First-principles data

Crystal; Space group; System; Functional; Result; lab value
rock-salt zinc(II) oxide; Fm-3m; -; r2SCAN, averaged at 300 K; mean hole mass 0.95 mₑ; ZnO (wurtzite, P63mc): hole mass 0.59 m_e (single value)
rhombohedral rubidium titanium bismuth telluride RbTi3Bi3Te; R-3m; -; r2SCAN meta-GGA; volume 27.7 Å³ per atom; -
tetragonal pentaniobium trisilicide; I4/mcm; -; r2SCAN meta-GGA; formation energy -0.74 eV per atom; formation enthalpy -452.2 kJ/mol
monoclinic Li1 P1 Se3; C2/m; -; HSE06 hybrid DFT; calculated least direct gap 2.14 eV; -
orthorhombic PaUCo2 intermetallic; P2221; -; r2SCAN meta-GGA; formation energy -0.16 eV per atom; -
GeIBr; P3m1; -; r2SCAN+rVV10; "hole mass in the heaviest direction 1.30 mₑ; holes' distance to the next band at their edge 0.93 eV; electrons' least distance to the next band, among the states near their edge 0.67 eV; holes' least distance to the next band, among the states near their edge 0.78 eV; mean hole mass within the layers 1.25 mₑ"; -
trigonal zinc acetylide; P-3m1; -; r2SCAN+rVV10; formation energy 0.06 eV per atom; -
trigonal Gly; P32; -; r2SCAN+D4; volume 7.6 Å³ per atom; volume 7.80 Å³/atom (173 K, diffraction)
orthorhombic F4 Ge1 Sn1; Aem2; -; rev-vdW-DF2; density 4.33 g/cm³; -
tetragonal barium zinc iodide BaZnI4; I41/a; temperature: 300; Boltzmann equation in PET-MAD, on a structure that the potential relaxed and DFT didn't; "share of the lattice thermal conductivity that is tunnelling between modes at 300 K by the Boltzmann equation in a learned potential 22 %; share of the heat-carrying phonons' scattering that is by four-phonon collisions at 300 K by the Boltzmann equation in a learned potential 15 %; free path beyond which half of the heat is carried at 300 K by the Boltzmann equation in a learned potential 8.2 nm"; -
tetragonal Ac1 As1 O4; I41/a; -; r2SCAN meta-GGA; mean electron effective mass 0.41 electron masses; -
cubic Sr3CaTl12 intermetallic; Im-3m; -; r2SCAN meta-GGA; "density 9.63 g/cm³; energy above competing phases 24 meV/atom; cohesive energy 2.33 eV/atom; states at Fermi level 0.56 per eV per atom"; -